PaHSeBr [R3m]
functional: r2SCAN+rVV10
volume per atom: 23 A^3/atom

L12 HfAl3 [Pm-3m]
functional: r2SCAN
volume per atom: 17 A^3/atom

ZnLaNaTe3 [Cmcm]
functional: r2SCAN+rVV10
volume per atom: 32 A^3/atom

Cs2NbO4H [Cmc21]
functional: r2SCAN
volume per atom: 24 A^3/atom

RbLiGa2Br8 [R-3]
functional: r2SCAN+rVV10
volume per atom: 30 A^3/atom

MoULi2O6 [P1]
functional: r2SCAN+U
volume per atom: 11 A^3/atom

Sc3Al3C [Fd-3m]
functional: r2SCAN
volume per atom: 17 A^3/atom

Ni3MgB [Pm-3m]
functional: r2SCAN
volume per atom: 11 A^3/atom

Al6Au5Y3 [Pmmn]
functional: r2SCAN
volume per atom: 19 A^3/atom

C18H16CdN14O2 [P-1]
functional: r2SCAN+rVV10
volume per atom: 10 A^3/atom

Nb3CrMn8 [Cm]
functional: r2SCAN
volume per atom: 15 A^3/atom

Ti5WCo4 [P4/mmm]
functional: r2SCAN
volume per atom: 14 A^3/atom

Sr3Pd8In [R3m]
functional: r2SCAN
volume per atom: 20 A^3/atom

RuLa3Ca [Pmmm]
functional: r2SCAN
volume per atom: 37 A^3/atom

In2Zr4CP [P-3m1]
functional: r2SCAN
volume per atom: 20 A^3/atom

Y7AuS5 [Cmcm]
functional: r2SCAN
volume per atom: 23 A^3/atom

Bi2NiTeO8 [Cmmm]
functional: r2SCAN+U
volume per atom: 13 A^3/atom

Al4Ni3Fe [P4/mmm]
functional: r2SCAN
volume per atom: 12 A^3/atom

CdSrRb2P2 [Pmc21]
functional: r2SCAN+rVV10
volume per atom: 28 A^3/atom

Ga6RhSr [P4/mmm]
functional: r2SCAN
volume per atom: 19 A^3/atom

GaPtMg2 [P63/mmc]
functional: r2SCAN
volume per atom: 18 A^3/atom

K2BaSbH [P4/mmm]
functional: r2SCAN+rVV10
volume per atom: 31 A^3/atom

ReY3O7 [C2221]
functional: r2SCAN
volume per atom: 13 A^3/atom

KPuTiO6 [P-31c]
functional: r2SCAN
volume per atom: 16 A^3/atom

Pt2Ni5Fe4 [C2/m]
functional: r2SCAN
volume per atom: 12 A^3/atom

Sc2Cr4Cu3C3 [C2/c]
functional: r2SCAN
volume per atom: 12 A^3/atom

AlAuLa [Imm2]
functional: r2SCAN
volume per atom: 24 A^3/atom

CdLaCsO3 [P21/m]
functional: r2SCAN
volume per atom: 22 A^3/atom

CsPO2F2 [Pnma]
functional: r2SCAN
volume per atom: 19 A^3/atom
measured: volume = 19.26 Å³/atom (diffraction)

PtSc3C4 [Immm]
functional: r2SCAN
volume per atom: 12 A^3/atom

Eu2RhAl4Ge2 [I4/mmm]
functional: r2SCAN
volume per atom: 20 A^3/atom

Y7La2 [P-31m]
functional: r2SCAN
volume per atom: 35 A^3/atom